Within CAM-B3LYP, Ti3SnO8 [C222] is found to have a calculated band gap of 7.03 eV. MoCo2 [Cmcm] (at a pressure of 20 GPa) was studied in HISS+SOC, where its calculated band gap equals 0.00 eV. Within HISS, Ag2CdSiSeTe3 [Cm] (-1.2% biaxial strain in the (100) plane) is found to have a calculated band gap of 1.56 eV. Li3Ti3Ir3SnSi2 [Imm2] was studied in DSH, where its calculated band gap equals 1.79 eV. PtRh2Cd [Cmmm] was studied in r²SCAN, where its calculated band gap equals 0.00 eV. Within HSE06+D3(BJ), 1T-Gd2CCl2 is found to have a calculated band gap of 1.00 eV. In the lab, it shows a band gap of 0.39 eV (layered trigonal MXene-type, powder, UV-vis-NIR diffuse reflectance). Ta8MnMo [P-1] (at a pressure of 7.5 GPa) was studied in HSE06, where its calculated band gap equals 0.00 eV. Within HSE06, In2AlGaS4 [Cm] is found to have a calculated band gap of 1.56 eV. VNi2 [Immm] (fixed MoNi2 cell) was studied in HSE06, where its calculated band gap equals 0.00 eV. Within GAM, Ba2TlO3Br [P4/nmm] is found to have a calculated band gap of 0.44 eV. HfRu2In [Fm-3m] was studied in HSE06, where its calculated band gap equals 0.00 eV. Within HSE06, Mg4S2SeTe [Amm2] is found to have a calculated band gap of 2.53 eV. SnSTe [C2/m] ((100) biaxial strain, ε = -1.6%) was studied in r²SCAN+rVV10, where its calculated band gap equals 0.00 eV. Within r²SCAN, Ga2AsSb [P3m1] (at 4 GPa) is found to have a calculated band gap of 0.00 eV. Experimentally, GaAs0.5Sb0.5 (alloy, F-43m) at ambient pressure has a band gap of 0.81 eV. ScZrRuCo [F-43m] (on the lattice of ScZrRuIr) was studied in r²SCAN+rVV10, where its calculated band gap equals 0.00 eV. Within HSE06, Zn7S4Te3 [R3m] is found to have a calculated band gap of 1.14 eV. KNa2YCl6 [R3] was studied in SOGGA11-X, where its calculated band gap equals 8.49 eV. Sr2MgS3 [P-3m1] was studied in HSE06, where its calculated band gap equals 3.45 eV. Within rSCAN, Ni3AuSn2 [P6/mmm] is found to have a calculated band gap of 0.00 eV. Hg3CdSe2Te2 [Pmm2] (fixed Hg3ZnSe2Te2 cell) was studied in HSEsol, where its calculated band gap equals 0.18 eV. Cd2Mg4SOTe4 [C2] was studied in HSE06, where its calculated band gap equals 1.80 eV. MgZnY4Sc2N2 [I4/mmm] was studied in optB86b-vdW, where its calculated band gap equals 0.00 eV. Ca2Cu4Te3Se [Cm] (at 1.5 GPa) was studied in HSE06, where its calculated band gap equals 1.66 eV. Within HSE06, Pt5Au [P4/mmm] (+1.2% biaxial strain in the (001) plane) is found to have a calculated band gap of 0.00 eV.